monoclinic GeSi₂O₆ (space group No. 5)
functional: r2SCANh
computed bandgap: 6.43 eV

monoclinic NaAgGa₂S₄ (space group No. 12), under 1 GPa pressure
functional: PBEsol
volume per atom: 17.6 Å3/atom

tetragonal ordered In₀.₅Ga₀.₅YN₂ (space group No. 111)
functional: GW (G0W0 from PBE)
computed smallest direct gap: 1.104 eV

TiVP₂S₆, isolated sheet
functional: LDA
total magnetic moment per atom: 0.10 μB/atom

monoclinic Zr₂Ti₂CoPt (space group No. 12)
functional: EAM (force field)
isotropic shear modulus μ (Hill approximation): 47.16 GPa
E_Hill: 127.2 GPa

trigonal VTa₂NbN₄ (space group No. 156), under 3 GPa pressure
functional: r2SCAN
density of states within about 0.2 eV of the Fermi energy: 0.309 states/eV per atom

InTe-II
functional: r2SCAN+D3(BJ)
volume per atom: 29.4 Å3/atom
measured: volume 29.22 Å³/atom (diffraction)

orthorhombic CSi₉ (space group No. 44)
functional: PET-OMat-S (machine-learned potential)
elastic Debye temperature θD: 655.8 K

Sb₂Se₂Te, isolated sheet, in-plane uniaxial ε = +0.75%, ⊥ shortest lattice translation
functional: r2SCAN
elastic strain energy: 0.304 meV/atom
2D uniaxial stress σ (positive in tension): 0.459 N/m

rhombohedral K₂CdSe₂O₆ (space group No. 166), -1% isotropic strain within the (0001) plane
functional: PBE
elastic strain energy: 1.452 meV/atom
mean in-plane stress (negative in compression): -1.189 GPa

tetragonal perovskite BaTiO₃, +1% biaxial (001) strain at constant perpendicular cell length
functional: GW (G0W0 from LDA)
computed bandgap: 3.33 eV
measured: unstrained BaTiO3 (tetragonal, P4mm): band gap 3.2 eV (approximate)

monoclinic ordered CsGeBr₁.₅I₁.₅ (space group No. 8), -3.6% isotropic strain within the (001) plane
functional: PET-OMat-S (machine-learned potential)
volume per atom: 40.8 Å3/atom

monoclinic NbWS₄ (space group No. 8), ε_[010] = -1.5%, uniaxial
functional: optB88-vdW
computed bandgap: 0.00 eV

zincblende ZnS, under 1.5 GPa pressure
functional: PBE
computed smallest direct gap: 2.090 eV
measured: ZnS (β, F-43m) at ambient pressure: band gap 3.54 eV (300 K)

Ba2ScTaO6 (space group Amm2), +0.5% uniaxial strain along [010]
functional: PBE
longest O–X distance (X = first-shell neighbor): 2.218 angstrom
average transverse strain: -0.098 %

calcite-type InBO₃ (space group No. 167)
functional: PBEsol
remark: doubtful: it includes the strain energy of another functional's geometry
ΔHf: -2.13 eV per atom

rhombohedral TiNbCSi (space group No. 160)
functional: LAK
remark: doubtful: it includes the strain energy of another functional's geometry
ΔHf: -0.55 eV per atom

monoclinic Co₂PtNi (space group No. 12), +3.6% isotropic strain within the (001) plane
functional: PBEsol
total magnetic moment per atom: 1.12 μB/atom

phenacite-type Ge₃N₄, -1.2% isotropic strain within the (0001) plane
functional: PBE
computed smallest direct gap: 2.408 eV

Ga2Al2NP3 (space group Pm)
functional: GFN1-xTB (tight binding)
compression modulus: 74 GPa

trigonal ordered MoS₁.₂₅Se₀.₂₅Te₀.₅ (space group No. 156), under 4 GPa pressure
functional: PBE+D3(BJ)
cell length a: 3.207 angstrom
c-axis length: 24.14 angstrom
ρ: 6.784 g/cc
mean NN distance: 2.453 angstrom
shortest Se nearest-neighbour distance: 2.513 angstrom
longest Se–X distance (X = first-shell neighbor): 2.513 angstrom

monoclinic ordered BiSbSe₁.₅S₀.₅Te (space group No. 6), [100], [010] shear strain component = +0.75%
functional: PET-OMAD-S+D3(BJ) (machine-learned potential)
elastic strain energy: 0.113 meV/atom
shearing stress: 0.190 GPa

rhombohedral InGaZnO₄ (space group No. 160), +2% biaxial (0001) strain at constant perpendicular cell length
functional: PBE
remark: doubtful
directionally averaged hole effective mass (harmonic mean): 0.921 m_e

trigonal Mg₂CdZn₃O₆ (space group No. 156), -1% isotropic strain within the (112̄0) plane
functional: MACE-MPA-0 (machine-learned potential)
volume per atom: 10.4 Å3/atom